First-principles data

CN in Pnnm; B3LYP; calculated smallest valence-to-conduction band gap at the same k-point: 6.537 eV
ordered Ga$_{0.75}$Al$_{0.25}$N in P$\bar{4}$3m, (001) in-plane biaxial strain of +2.4%; DD-r²SCANH; calculated smallest valence-to-conduction band gap at the same k-point: 3.770 eV; vs measured: Ga0.75Al0.25N (alloy, P63mc): band gap = 3.95 eV (film, 106 nm, 300 K, spectroscopic ellipsometry)
LiNbOsPb in F-43m; HSE03; calculated smallest valence-to-conduction band gap at the same k-point: 1.685 eV; direction-averaged hole mass m$_h$ (harmonic mean): 0.450 m₀
hexagonal K$_3$Sb; HSE06; calculated smallest valence-to-conduction band gap at the same k-point: 0.922 eV; vs measured: band gap = 1.1 eV (hexagonal, n-type photocathode)
CuAgCdGeS$_2$Te$_2$ in C2, at the lattice parameters of CuAgCdSiS$_2$Te$_2$; evGW0@r²SCAN; calculated smallest valence-to-conduction band gap at the same k-point: 0.610 eV
Rb2NaAlCl6 in Fm-3m; TASK; calculated smallest valence-to-conduction band gap at the same k-point: 6.875 eV
Sr$_6$ZrO$_8$ in Fm$\bar{3}$m, uniaxial strain ∥ [111]: +3%; CAM-B3LYP; calculated smallest valence-to-conduction band gap at the same k-point: 8.207 eV
TiAuAl in F-43m, on the lattice of ZrAuAl; LDA; calculated smallest valence-to-conduction band gap at the same k-point: 0.673 eV